Calculations on NdSmO3 (space group Ibca) with r2SCAN meta-GGA yield a V/N of 16.8 Å³/atom.
With r2SCAN meta-GGA, we obtain for NaCo2O3(OH) (space group P21/m) (no spin) a formation energy of -1.42 eV/atom.
With HSE06 hybrid DFT, we obtain for BiCuOSe (space group P4/nmm, No. 129) a computed band gap of 1.15 eV. In the lab, BiCuOSe (P4/nmm) shows a band gap of 0.82 eV (powder, infrared diffuse reflectance).
With r²SCAN+U+rVV10, we obtain for MnBr₂ (manganese bromide) (space group Pbcn, No. 60) a net spin moment of 0.00 μ_B/atom.
With DFT (PBE), we obtain for BaAsBr (space group Pnma) a formation energy of -1.48 eV/atom.
With DFT (PBE), we obtain for half-Heusler ZrCoSb (space group F-43m) a crystallographic density Dx of 7.97 g/cm^3, an energy relative to competing phases of -247 meV atom⁻¹ and a crystal binding energy relative to isolated atoms of 5.39 eV/atom.
With r2SCAN meta-GGA, we obtain for CaCd₂In₂P₄ (calcium cadmium indium phosphide) (space group P-3m1, No. 164) a crystallographic density Dx of 4.66 g/cm^3, an energy relative to competing phases of 91 meV atom⁻¹ and a crystal binding energy relative to isolated atoms of 2.98 eV/atom.
With r²SCAN+rVV10, we obtain for Cu₃BeI₅ (copper beryllium iodide) (space group C222, No. 21) a net spin moment of 0.00 μ_B/atom.
Calculations on Mn₃O₄ (manganese oxide) (space group I4₁/a, No. 88) with r²SCAN+U yield a V/N of 11.2 Å³/atom. Experiment gives Mn3O4 (I41/amd) a volume of 11.16 Å³/atom (diffraction).
Calculations on Nb₂I₇Cl (space group Cc, No. 9) with r²SCAN+D4 yield a computed min. direct gap of 0.82 eV.
With r2SCAN meta-GGA, we obtain for RbNaLi₄Sb₂ (rubidium sodium lithium antimonide) (space group R-3m, No. 166) a net spin moment of 0.00 μ_B/atom.
With HSE06+D3, we obtain for Ba2LaBiO6 (space group R-3) a computed min. direct gap of 4.19 eV, a crystallographic density Dx of 7.27 g/cm^3 and an energy relative to competing phases of -79 meV atom⁻¹. In experiments on Ba2LaBiO6 (C2/m), the band gap is 1.6 eV (optical absorption).
With DFT (PBE), we obtain for KGdZnS₃ (potassium gadolinium zinc sulfide) (space group Cmcm, No. 63) a crystallographic density Dx of 3.83 g/cm^3, an energy relative to competing phases of 21 meV atom⁻¹ and a crystal binding energy relative to isolated atoms of 3.99 eV/atom.
Calculations on Tl₂GeBr₆ (space group Fm-3m, No. 225) with HSE06 hybrid DFT yield a computed band gap of 1.38 eV.
Calculations on CsHgF (cesium mercury fluoride) (space group Pnma, No. 62) with r2SCAN meta-GGA yield a net spin moment of 0.00 μ_B/atom.
With rev-vdW-DF2, we obtain for AcOBr (space group P4/nmm, No. 129) a crystallographic density Dx of 7.76 g/cm^3 and an energy relative to competing phases of -197 meV atom⁻¹. In the lab, it shows a density of 7.89 g/cm³ (298 K).
With DFT (PBE), we obtain for LuMg3Pt3Sn2 (space group Amm2) a formation energy of -0.74 eV/atom.
Calculations on P2NH3I4 (space group P1) with r²SCAN+D4 yield a crystallographic density Dx of 3.56 g/cm^3 and an energy relative to competing phases of 127 meV atom⁻¹.
With r²SCAN+rVV10, we obtain for TlNi2Se2 (space group I4/mmm) (no spin) a formation energy of -0.29 eV/atom.
Calculations on OsTe2 (space group Pnnm) with r2SCAN meta-GGA yield a crystallographic density Dx of 10.61 g/cm^3, an energy relative to competing phases of -146 meV atom⁻¹ and a crystal binding energy relative to isolated atoms of 4.37 eV/atom.
Calculations on YO(OH) (space group Pmn2₁, No. 31) with r2SCAN meta-GGA yield a formation energy of -2.83 eV/atom.
Calculations on P₂O₂F₄ (space group P-1, No. 2) with PBE+D3 yield a V/N of 16.2 Å³/atom.
With DFT (PBE), we obtain for FeSnSe₂ (iron tin selenide) (space group P4/nmm, No. 129) a formation energy of -0.31 eV/atom.
Calculations on Ca2Ir3Al (space group P63/mmc) with r2SCAN meta-GGA yield a V/N of 17.7 Å³/atom.